KCuPO4 (Pbca): calculated and measured properties

### Volume
| source | value | notes |
|---|---|---|
| r²SCAN | 14.66 Å³/atom | calculated |
| r2SCAN+U | 14.62 Å³/atom | calculated |
| experiment | 14.68 Å³/atom | diffraction |